DFT results

Measurements on HgAl2S4 (I-4) find a volume of 22.07 Å³/atom (diffraction). defect chalcopyrite HgAl2S4 was studied in PET-MAD-S 1.6 (machine-learned potential), where its volume equals 22.8 Å³ per atom.

ordered Sn0.25Si0.75 (P-4m2, no. 115) was studied in PET-OMat-S (machine-learned potential), where its volume equals 23.8 Å³ per atom.

In the lab, BP (F-43m) shows a volume of 11.68 Å³/atom (diffraction). wurtzite BP (P63mc) was studied in PBE+D3, where its volume equals 11.6 Å³ per atom.

Within Stillinger-Weber (force field), ordered ZnS0.5Te0.5 (P3m1, no. 156) is found to have a volume of 24.3 Å³ per atom.

Experiment gives YCu2In (Fm-3m) a volume of 17.98 Å³/atom (diffraction). Within PET-OMAD-S (machine-learned potential), Heusler YCu2In is found to have a volume of 17.5 Å³ per atom.

ordered Ta0.5Nb0.5N (Pmm2, no. 25) was studied in PET-OMat-S (machine-learned potential), where its volume equals 11.0 Å³ per atom.

Within DFT-PBEsol, KTcSe4 (I41/a, no. 88) is found to have a volume of 30.1 Å³ per atom.

Experimentally, GaBO3 (R-3c) has a volume of 8.53 Å³/atom (100 K, diffraction). calcite-type GaBO3 (R-3c, no. 167) was studied in PET-OMAD-S (machine-learned potential), where its volume equals 8.6 Å³ per atom.

When SnS (Pnma) is measured, the volume is 24.19 Å³/atom (diffraction). SnS (P42/mmc, no. 131) was studied in PET-OMAD-S (machine-learned potential), where its volume equals 25.0 Å³ per atom.

Measurements on GaAs (F-43m) at ambient pressure find a volume of 22.59 Å³/atom (diffraction). Within DFT-PBE, zinc-blende GaAs (at 1.5 GPa) is found to have a volume of 23.5 Å³ per atom.

When unstrained Rb2S (Fm-3m) is measured, the volume is 37.31 Å³/atom (diffraction). Within PET-MAD-S 1.6 (machine-learned potential), antifluorite Rb2S (Fm-3m) (+0.75% uniaxial strain along [001]) is found to have a volume of 39.0 Å³ per atom.

Within DFT-r2SCAN, Nb2CSi (P-6m2, no. 187) is found to have a volume of 13.9 Å³ per atom.

Within optB88-vdW, ordered Sn0.5Ge0.5S0.5Se0.5 (R3m, no. 160) is found to have a volume of 24.6 Å³ per atom.

NbWAlC (P63mc, no. 186) was studied in WC, where its volume equals 13.8 Å³ per atom.

CaNiCl3 (Pm-3m) was studied in DFT-r2SCAN, where its volume equals 20.3 Å³ per atom.

Measurements on unstrained Ir (Fm-3m) find a volume of 14.15 Å³/atom (diffraction). face-centered cubic Ir (biaxially strained by +3% in the (001) plane) was studied in DFT-r2SCAN, where its volume equals 14.7 Å³ per atom.

Within DFT-PBEsol, TiRhCuAl (P4mm, no. 99) is found to have a volume of 13.6 Å³ per atom.

Within DFT-PBEsol, InGa2P3 (I-4m2) is found to have a volume of 21.8 Å³ per atom.

In the lab, TaC (Fm-3m) shows a volume of 11.04 Å³/atom (diffraction). Within DFT-PBEsol, WC-type TaC (P-6m2) is found to have a volume of 11.3 Å³ per atom.

ZrTaC2 (P4/mmm) was studied in DFT-PBEsol, where its volume equals 11.7 Å³ per atom.

Experimentally, unstrained BN (F-43m) has a volume of 5.91 Å³/atom (diffraction). BN (Fmm2, no. 42) (biaxially strained by -1.5% in the (010) plane) was studied in DFT (LDA), where its volume equals 8.5 Å³ per atom.

Measurements on unstrained LaC2 (I4/mmm) find a volume of 16.95 Å³/atom (diffraction). tetragonal LaC2 (biaxially strained by +1.2% in the (001) plane) was studied in PET-OMat-S (machine-learned potential), where its volume equals 17.5 Å³ per atom.

Within GFN1-xTB (tight binding), Ga2AlP2As (P3m1, no. 156) is found to have a volume of 22.3 Å³ per atom.

In the lab, Rh (Fm-3m) shows a volume of 13.75 Å³/atom (diffraction). Within SCAN, fcc Rh is found to have a volume of 13.5 Å³ per atom.